Calculated properties

Task: estimate the vdW-DF2 result for BaSnN3 (space group Imma) (on the lattice of BaSnO3).
Answer: calculated energy gap 0.00 eV

Task: estimate the r2SCAN result for FePt (space group Pm-3m) (remark: not the ground state).
Answer: atomic volume 14.2 Å^3/atom
Measurements on FePt (P4/mmm) find a volume of 13.80 Å³/atom (diffraction).